Calculated properties

SevenNet-l3i5 (machine-learned potential) predicts that GaAl₂BP₄ (space group P3m1, No. 156) has a mean atomic volume of 18.5 A^3/atom. DFT (PBEsol) gives Li₂CdGeS₄ (space group Fmm2, No. 42) (remark: doubtful: it relaxed to a cell whose proportions differ from the given one's by over 8%) a mean atomic volume of 20.9 A^3/atom. When Li2CdGeS4 (Pmn21) is measured, the volume is 21.10 Å³/atom (296 K, diffraction). DFT (PBEsol) gives Al₃GaP₂As₂ (space group P1̄, No. 2) a mean atomic volume of 22.1 A^3/atom. HSE06 hybrid DFT gives Cu₄La₃SbO₄S₂Se₂ (space group I4mm, No. 107) a mean atomic volume of 17.1 A^3/atom. Stillinger-Weber (force field) predicts that CdS (space group P4₂/mnm, No. 136) has a mean atomic volume of 27.3 A^3/atom. Experiment gives CdS (F-43m) a volume of 24.81 Å³/atom (diffraction). r2SCAN meta-GGA gives AgCu2 (space group I4/mmm) a mean atomic volume of 13.4 A^3/atom. PET-OMAD-S (machine-learned potential) gives Zr₂RuSi₂ (space group Immm, No. 71) a mean atomic volume of 16.4 A^3/atom. DFT (PBEsol) gives VCo₄Al₅ (space group P4/mmm, No. 123) a mean atomic volume of 11.8 A^3/atom. SevenNet-0 (machine-learned potential) gives Mn₂Co₈AlIn₅ (space group P2/m, No. 10) a mean atomic volume of 13.9 A^3/atom. r2SCAN meta-GGA gives rock salt BaTe a mean atomic volume of 44.0 A^3/atom. As measured, BaTe (Fm-3m) has a volume of 42.62 Å³/atom (diffraction). DFT (PBEsol) gives ZrPd₅Zn₄ (space group P4/mmm, No. 123) a mean atomic volume of 14.5 A^3/atom. r2SCAN meta-GGA predicts that CuAg₅ZnO₈ (space group Immm, No. 71) has a mean atomic volume of 14.9 A^3/atom.